DFT results

Mg$_{2}$CdZn$_{3}$O$_{6}$ (Cm, #8), Y$_\text{Mg}$ defect (site 2 of 2), 1 out of 6
functional: r2SCAN+D3(BJ)-ATM+SOC
remark: doubtful: it includes the strain energy of another functional's geometry
substitutional energy: -0.89 eV

Al$_{3}$P$_{2}$As (Pmn2$_{1}$, #31)
functional: HSE06@PBE
theoretical smallest direct gap: 2.006 eV

Al2Ga2As3Sb (Pmm2)
functional: r2SCAN
cell volume per atom: 24.3 Å^3/atom

GeBi2Te4 (R-3m), sheet, 1 layer
functional: rev-vdW-DF2
m$_{h}$* (harmonic average over directions): 0.608 m_0

Cu$_{3}$Al (P4/mmm, #123), Sn$_\text{Al}$ defect, 1 out of 8
functional: revPBE
remark: doubtful: it includes the strain energy of another functional's geometry
substitutional energy: 1.31 eV

Te (tellurium) (Pm$\bar{3}$m, #221), (111) surface, 10.9 Å thick film
functional: r2SCAN
remark: doubtful
E$_{vac}$ − E$_{F}$: 5.43 eV
measured: Te (amorphous): work function = 4.95 eV

ordered SrCaSn$_{0.5}$Ge$_{0.5}$ (Pmn2$_{1}$, #31)
functional: vdW-DF-C09
mixing energy relative to SrCaSn and SrCaGe in the Pnma structure: 8.572 meV atom⁻¹

VSiC$_{2}$ (P3m1, #156), Vac$_\text{V}$[0] defect (site 1 of 2), 32-site supercell, all Δμ = 0 relative to the elemental phases
functional: PBEsol
formation energy: 4.58 eV

W2MoSi6 (C2/m), (100) surface, 11.7 Å film
functional: r2SCAN
surface energy σ: 2.61 J m-2

ordered Sn$_{0.5}$Ge$_{0.5}$Se$_{0.5}$Te$_{0.5}$ (Pm, #6)
functional: HSE06@PBE
theoretical width of the largest electronic gap close to E$_{F}$: 0.850 eV
theoretical HOMO-LUMO energy gap ΔE$_{HL}$: 0.850 eV

HfZrCN(11$\bar{2}$0) slab (P3m1, #156), 6.4 Å thick film
functional: PBE
average nearest-neighbor distance: 2.146 Å
slab thickness between the outermost nuclei: 4.816 Å
minimum atomic pair distance r$_{min}$: 2.089 Å

LiAuS (Fddd, #70), V$_\text{Li}$[0] defect, 24-site supercell, all Δμ = 0 relative to the elemental phases
functional: SevenNet-l3i5 (machine-learned potential)
formation energy: 2.12 eV

HfZr$_{5}$N$_{6}$ (C2/m, #12)
functional: r2SCAN+D3(BJ)
average DOS within approximately ±0.4 eV of the Fermi level: 0.306 states/eV per atom

ScCu2InO4 (P-3m1), Zn substituting for In, under -1% of biaxial strain in the (0001) plane, 1 in 4
functional: r2SCAN
substitutional energy: 1.10 eV

anatase titanium(IV) oxide, N$_\text{O}$ defect, doped at 1 in 20, biaxially strained by +2.4% in the (001) plane
functional: SevenNet-0 (machine-learned potential)
substitutional energy: 4.15 eV

Pb2TeS (P4/mmm)
functional: rSCAN
cell volume per atom: 30.9 Å^3/atom

3R-tungsten(IV) sulfide (R3m, #160), two-dimensional crystal, number of layers: 3
functional: PBE+D3(BJ)
remark: doubtful
ionization energy: 5.03 eV
measured: WS2 (R3m): ionisation energy = 5.74 eV (film, 1 layer)

RhAl$_{3}$(111) slab (Pm$\bar{3}$m, #221), 13.3 Å thick film
functional: WC
average DOS within approximately ±0.2 eV of the Fermi level: 0.288 states/eV per atom

K$_{2}$TlLi$_{3}$I$_{3}$Br$_{3}$ (Cm, #8)
functional: PBEsol
m$_{h}$* (harmonic average over directions): 0.900 m_0
polycrystalline shear modulus in the Voigt-Reuss-Hill approximation: 7.59 GPa
VRH Young's modulus: 20.15 GPa
highest Γ-point phonon frequency of the simulation cell: 237.3 1/cm
Poisson's ratio (Voigt–Reuss–Hill average): 0.327
speed of sound (longitudinal, polycrystalline): 2.631 km s⁻¹

Si (elemental silicon), (001) surface, 9.6 Å film with H-terminated surfaces
functional: SCAN
CBM depth below vacuum: 3.75 eV

TiMoSi$_{4}$(110) slab (F222, #22), 8.2 Å thick film
functional: rVV10
E$_{vac}$ − E$_{F}$: 4.43 eV

Pt2Ga3 (P-3m1)
functional: PBEsol
cell volume per atom: 16.3 Å^3/atom
measured: volume = 15.95 Å³/atom (diffraction)

beta-plumbous oxide (Pbcm, #57), two-dimensional crystal, number of layers: 2
functional: PBE+D3
cleaving energy: 0.35 J m-2

In$_{5}$Ga$_{2}$P$_{7}$ (Cm, #8)
functional: PBEsol
lattice parameter along the a axis: 7.046 Å
b-axis length: 28.46 Å
unit-cell parameter c: 4.061 Å